Calculated properties

Experiment gives SiO2 (P42/mnm) an optical gap of 8.75 eV (single crystal, 290 K, optical absorption threshold). Calculations on quartz (SiO$_{2}$) in P3$_{2}$21 with AM05 yield a calculated minimum vertical band gap of 6.122 eV.
Calculations on Ge1 O6 Si2 in C222 with LDA+U yield a calculated minimum vertical band gap of 4.519 eV.
With GW (G0W0@PBE), we obtain for Ge1 Si6 Sn1 in Pm (remark: doubtful: the step to a band edge, which was taken from another method's bands, may not hold here) a calculated E$_{g}$ of 0.67 eV.
With DFT (PBEsol), we obtain for Ta2W3Ge5Si5 in Cm (-3.6% uniaxial strain along [010]) a mean atomic volume of 14.1 A^3/atom.